{"formula": "(101) MgIn₂Po₄ surface", "sg": "No. 121", "case": "thickness t = 17.1 Å", "xc": "HSE06", "calculated smallest direct gap [eV]": 0.919}
{"formula": "CsNa₂F₃ (cesium sodium fluoride)", "sg": "No. 71", "case": "(010)-oriented surface, thickness t = 11.4 Å", "xc": "HSE12s", "calculated smallest direct gap [eV]": 7.122}
{"formula": "Ca₄AuSnN₂ (calcium gold tin nitride)", "sg": "No. 38", "case": "(110)-oriented surface, thickness t = 5.7 Å", "xc": "LDA", "calculated smallest direct gap [eV]": 0.325}
{"formula": "Ga₄TeS₃", "sg": "No. 8", "xc": "LDA", "calculated smallest direct gap [eV]": 1.022}
{"formula": "(110) Cu₂HfSe₂Te surface", "sg": "No. 12", "case": "thickness t = 11.5 Å", "xc": "HSE06", "calculated smallest direct gap [eV]": 1.823}
{"formula": "AgCuIn₂Se₂Te₂", "sg": "No. 5", "xc": "HSE06", "calculated smallest direct gap [eV]": 0.822}
{"formula": "Sn2Se3", "sg": "R-3c", "case": "(10-11) surface, 5.8 Å film", "xc": "HSE06", "calculated smallest direct gap [eV]": 1.252}
{"formula": "Ta₂MoO₆ (tantalum molybdenum oxide)", "sg": "No. 136", "case": "(001)-oriented surface, thickness t = 12.8 Å", "xc": "HSE12s+SOC", "remark": "doubtful: the cell isn't fully relaxed", "calculated smallest direct gap [eV]": 0.458}
{"formula": "MgGaAs (magnesium gallium arsenide)", "sg": "No. 5", "xc": "HSE12s", "calculated smallest direct gap [eV]": 0.764}
{"formula": "PbHfO3", "sg": "R-3", "case": "(10-11) surface, 13.9 Å film", "xc": "PBEsol", "calculated smallest direct gap [eV]": 2.720, "experiment": "bulk PbHfO3 (perovskite, Pbam): band gap 3.4 eV (optical measurement)"}
{"formula": "Rb₂PdSe₂ (rubidium palladium selenide)", "sg": "No. 71", "case": "(100)-oriented surface, thickness t = 7.6 Å", "xc": "HSE06", "calculated smallest direct gap [eV]": 1.209}
{"formula": "(010) In₂PAs surface", "sg": "No. 8", "case": "thickness t = 6.3 Å", "xc": "HSE12", "calculated smallest direct gap [eV]": 1.659}
{"formula": "cesium hexachlorocerate(IV)", "sg": "No. 225", "case": "(111)-oriented surface, thickness t = 18.3 Å", "xc": "HISS", "calculated smallest direct gap [eV]": 4.013}
{"formula": "CsRbY₂Se₄ (cesium rubidium yttrium selenide)", "sg": "No. 187", "case": "(112̄0)-oriented surface, thickness t = 4.2 Å", "xc": "HSE06", "calculated smallest direct gap [eV]": 3.485}
{"formula": "(112̄0) tungsten dinitride surface", "sg": "No. 181", "case": "thickness t = 6.8 Å", "xc": "HISS+SOC", "remark": "doubtful: the gap is so narrow that the bands may be crossed or inverted", "calculated smallest direct gap [eV]": 0.108}
{"formula": "Ca₅Se₄Te", "sg": "No. 87", "xc": "r2SCAN", "calculated smallest direct gap [eV]": 2.843}